Computed values

Al4P3As (space group I-42m), -1% biaxial strain in the (001) plane by DFT (PBEsol) -> harmonic mean of the directional hole effective masses 0.322 m_e, strain energy 1.667 meV/atom, half-trace of the in-plane stress tensor (compression negative) -1.246 GPa
triclinic SnGeSi6 (space group P1), P1 atomic arrangement with 56% mixed pairs by DFT (PBEsol) (remark: doubtful: it includes the strain energy of another functional's geometry) -> energy relative to the ordered Cm structure 1.390 meV/atom
Nb5Mn4P4 (space group I4/m) by DFT (PBE) -> E_f -0.80 eV atom⁻¹
tetragonal Fe2Ni3Zn (space group P4/mmm) by vdW-DF2 -> net magnetic moment μ 1.09 μ_B/atom
monoclinic Cs3V2O2F7 (space group C2/c) by PBE+U -> E_f -3.02 eV atom⁻¹
polar orthorhombic zirconium oxide, uniaxially strained by +2.4% along [100] by DFT (PBEsol) -> strain energy 5.711 meV/atom, σ_uniaxial (tensile > 0) 6.664 GPa
NbMoCN (space group Pmn21) by DFT (PBE) -> volume per atom 10.5 A^3/atom
trigonal sulphur (S) (space group P3_121), (11-20)-plane biaxial strain: +0.8% by PBE+D4 -> lowest zone-center optical phonon frequency (negative if imaginary) 144.3 1/cm
Fe3Co5B4 (space group Amm2), +2% uniaxial strain along [010] by DFT (PBE) -> volume per atom 8.9 A^3/atom
Sr2VSnS6 (space group P-3m1), at 3 GPa by DFT (PBE) -> average DOS within approximately ±0.2 eV of the Fermi level 0.311 states/eV per atom, spin polarization P close to the Fermi level 92.59 %, largest local magnetic moment (spin contribution) 1.076 Bohr magnetons
trigonal VAsH (space group P3m1) by PBE+D3(BJ) -> volume per atom 12.6 A^3/atom
monoclinic HfPtS4 (space group P2/m), [001] axis strained by -4.5%, remaining dimensions unchanged by PBE+D3(BJ) (remark: without LO-TO splitting) -> top zone-centre optical mode 363 1/cm
rhombohedral Ga3AlO6 (space group R3), uniaxially strained by +3.6% along [11-20] by DFT (PBEsol) -> conduction-band effective mass 0.26 m_e
monoclinic HfVO4 (space group P2_1), (010)-plane biaxial strain: +1% by DFT (PBE) -> average DOS within approximately ±0.4 eV of the Fermi level 0.386 states/eV per atom, spin polarization P close to the Fermi level 97.78 %, largest local magnetic moment (spin contribution) 0.775 Bohr magnetons, strain energy 1.246 meV/atom, half-trace of the in-plane stress tensor (compression negative) 2.402 GPa
rhombohedral Ta2Mo2O11 (space group R-3m) by PBE+D3(BJ) -> volume per atom 15.7 A^3/atom
tetragonal bismuth oxyselenide (Bi2O2Se) (space group I4/mmm) by DFT (r2SCAN) -> volume per atom 18.7 A^3/atom; vs experiment: volume = 18.49 Å³/atom (diffraction)